Simulation summary

formula  theory  computed direct band gap [eV]  computed band gap with SOC [eV]  crystal density [g cm⁻³]  decomposition energy (negative if stable) [meV atom⁻¹]  experimental value
zircon-type ZrSiO4  DFT-HSE06  6.77  6.49  4.66  -20  band gap = 7.1 eV (estimate from synchrotron-excited luminescence spectra), density = 4.6 g/cm³ (zircon, natural zircon sand grains)